Calculated properties

C6H6Te6 [No. 14] / r2SCAN+SOC (remark: doubtful) / direction-averaged hole mass mh (harmonic mean): 1.346 m_0
Mg7Pt [No. 225] / hybrid DFT (HSE06) / density of states within about 0.2 eV of the Fermi energy: 0.317 states/eV per atom
SO2 [P42/mnm] / r2SCAN+rVV10 / mean atomic volume: 10.2 A^3/atom; vs measured: SO2 (Aea2): volume = 18.45 Å³/atom (143 K, diffraction)
VTiMnS4 [No. 8] / DFT-PBEsol / density of states within about 0.2 eV of the Fermi energy: 0.523 states/eV per atom / near-EF spin polarization: -8.20 % / maximum local spin moment: 1.310 μB
Bi2Cu3KRb2 [No. 166] / SCAN / calculated band gap: 1.37 eV
Ru2TaZrBa4O12 [No. 166], +0.5% biaxial strain in the (0001) plane / DFT (r2SCAN) / density of states within about 0.4 eV of the Fermi energy: 0.224 states/eV per atom / near-EF spin polarization: -99.18 % / maximum local spin moment: 0.952 μB / ΔE vs. the undeformed cell: 0.529 meV atom⁻¹ / half-trace of the in-plane stress tensor (compression negative): 1.159 GPa
In2CdCu2Se5 [No. 8] / SevenNet-l3i5 (machine-learned potential) / E_form: -0.47 eV/atom
Fe5Ti [No. 216] / vdW-DF-cx+SOC (remark: doubtful) / magnetic moment: 1.72 μB/atom
CuSr2O2I [No. 166] / DFT (r2SCAN) / B0: 50 GPa
MoWTaN3 [No. 146] / MACE-MPA-0 (machine-learned potential) / G_Hill: 183.2 GPa / Hill-averaged Young's modulus: 480.9 GPa / elastic stiffness constant C11: 655.4 GPa / elastic stiffness constant C12: 333.3 GPa / elastic stiffness constant C13: 268.3 GPa / elastic stiffness constant C33: 809.7 GPa
IrCo6Ni5 [Cmmm], +4.5% uniaxial strain along [001] / PET-OMat-S (machine-learned potential) (remark: doubtful: it relaxed to a cell whose proportions differ from the given one's by over 8%) / mean atomic volume: 11.4 A^3/atom
CrC2 [No. 191] / DFT (LDA) (remark: not the ground state; doubtful: it relaxed to a cell whose proportions differ from the given one's by over 8%) / magnetic moment: 0.00 μB/atom